DFT results

Crystal & Symmetry & System & Method & Remark & Result & measured \\
\hline
Cd4GeSiO8 & P2/m & +0.8% biaxial strain in the (010) plane & PET-MAD-S 1.6 (machine-learned potential) & - & energy difference ΔE with respect to the unstrained lattice 1.667 meV per atom; mean biaxial stress (tension positive) 2.967 GPa & - \\
molybdenum(IV) selenide & P21/m, monoclinic & (001) plane strained biaxially by -1.2% & HSE06+D3(BJ) & - & N(E) within ~0.2 eV of EF 0.077 states/eV per atom & - \\
Mg3Lu4Al & P4/mmm, tetragonal & (001) plane strained biaxially by +1.2% & HSE06 & - & calculated E_gap 0.00 eV & - \\
NaRhF6 & R-3, rhombohedral & - & r²SCAN & doubtful: the cell may not be fully relaxed & cell parameter a 5.088 Å; theoretical density 3.636 g/cm³ & a = 5.24, c = 14.62 Å (powder XRD) \\